[r2SCAN+rVV10] tetragonal Bi1 Ca1 Hf1 (space group P4/nmm): quadrupole coupling size (Hf) = 1051 MHz, highest NQR line (Hf) = 225 MHz, field gradient Vzz (Bi) = 7.86 ×10²¹ V/m², field gradient's asymmetry (Bi) = 0.00, quadrupole coupling size (Bi) = 80.2 MHz, highest NQR line (Bi) = 13.4 MHz
[r2SCAN] triclinic Cu1 O4 Se1 (space group P-1): hole mass (at 26° from the normal to the bc plane) = 3.4 m_e, hole mass (at 11° from [111]) = 7.5 m_e, hole mass (at 18° from the normal to the ac plane) = 11 m_e
[r2SCAN] TiRhGa2 (space group Cmcm): formation energy = -0.60 eV per atom
[r2SCAN] orthorhombic Ca1 Ga1 Y1 (space group Pnma): colour CIELAB (L*) = 78, colour CIELAB (a*) = -2, colour CIELAB (b*) = 3, colour CIELAB (C*) = 4
[r2SCAN+rVV10] Cs2Se3S2 (space group C2/m): quadrupole coupling size (S) = 40.3 MHz, highest NQR line (S) = 20.6 MHz
[r2SCAN] rhombohedral Al1 Co3 Fe5 Zr3 (space group R3m): electrons per atom (filled shells, Al 3p) = 2.6, band centre from the Fermi level (filled shells, Al 3p) = -3.32 eV
[r2SCAN] rhombohedral Am1 Be2 F8 K2 (space group R-3m): magnetisation = 0.47 T
[r2SCAN+rVV10] orthorhombic Ge1 La4 S1 Se2 (space group Imma): resistivity times mean free path along worst axis = 23.7 ×10⁻¹⁶ Ω m²
[r2SCAN] TaV4Al3 (space group Pmmm): field gradient Vzz (Ta) = -30.0 ×10²¹ V/m², field gradient's asymmetry (Ta) = 0.45, quadrupole coupling size (Ta) = 2300 MHz, highest NQR line (Ta) = 483 MHz
[r2SCAN+rVV10] monoclinic Cl8 Tl2 Zn3 (space group C2/m): mean Bader basin volume (Tl) = 31.9 Å³, mean Bader basin volume (Zn) = 11.9 Å³, mean Bader basin volume (Cl) = 30.8 Å³
[r2SCAN+U] BaMn2(P2O7)2 (space group P-1): electrons per atom (filled shells, O 2p) = 5.1, band centre from the valence band top (filled shells, O 2p) = -3.51 eV
[r2SCAN] tetragonal As4 Pd3 Sn1 Sr2 (space group P-4m2): band centre from the Fermi level (filled shells, As 4s) = -11.32 eV, electrons per atom (filled shells, As 4p) = 3.8, band centre from the Fermi level (filled shells, As 4p) = -3.62 eV
[r2SCAN+rVV10] rhombohedral Ca1 In4 Mn1 Se8 (space group R3m): bulk over shear modulus = 5.23, longitudinal sound speed = 3.70 km/s, transverse sound speed = 1.44 km/s, mean sound speed = 1.63 km/s, Debye temperature = 163 K, minimum lattice thermal conductivity = 0.41 W/(m K)
[r2SCAN] tetragonal Co1 Mg2 Sc2 (space group I4/mmm): volume = 20.2 Å³ per atom
[r2SCAN+rVV10] tetragonal Ca1 Ga1 La2 N1 (space group P4/mmm): interband ε2 (0.5 eV) = 32, interband ε2 (0.75 eV) = 19, interband ε2 (1 eV) = 15, interband ε2 (1.25 eV) = 16, interband ε2 (1.5 eV) = 16, interband ε2 (2 eV) = 18
[r2SCAN] MnPd4PtAs (space group P4/mmm): states at the Fermi level per eV per atom of its element (Mn 3d) = 0.17, states at the Fermi level per eV per atom of its element (Pd 4d) = 0.16, states at the Fermi level per eV per atom of its element (Pt 5d) = 0.19, states at the Fermi level per eV per atom of its element (As 4s) = 0.045, states at the Fermi level per eV per atom of its element (As 4p) = 0.29
[r2SCAN] rhombohedral C1 Sn1 Zr6 (space group R-3): states at Fermi level with spin-orbit coupling = 0.90 per eV per atom
[r2SCAN] tetragonal P2 Pd7 Sn1 (space group I4/mmm): states at Fermi level with spin-orbit coupling = 0.46 per eV per atom
[r2SCAN] alpha-CuMoO4 (space group P-1): volume = 14.4 Å³ per atom; vs expt.: volume = 12.68 Å³/atom (diffraction)
[r2SCAN+rVV10] monoclinic C14H12O10Pb2S2 (space group P2_1/c): electron density of states mass = 8.4 m_e, effective density of conduction states at 300 K = 6.1e+20 per cm³, distance to the next conduction band = 0.00 eV, hole mass = 3.4 m_e, hole density of states mass = 5.6 m_e, effective density of valence states at 300 K = 3.3e+20 per cm³
[r2SCAN+rVV10] tetragonal Ag3 Au1 Ba2 Sb4 (space group P-4m2): resistivity times mean free path along worst axis = 70.2 ×10⁻¹⁶ Ω m²
[r2SCAN] La2Au3Zn4Al (space group P-4m2): permittivity at 633 nm (ε1) = -7.1, permittivity at 633 nm (ε2) = 13
[r2SCAN+rVV10] triclinic K2 Sb2 Se1 Te3 (space group P1): mean Bader basin volume (K) = 22.5 Å³, mean Bader basin volume (Sb) = 31.4 Å³, mean Bader basin volume (Te) = 49.6 Å³, mean Bader basin volume (Se) = 41.7 Å³
[r2SCAN] BiGaWO6 (space group P-31c): electron effective mass = 0.68 electron masses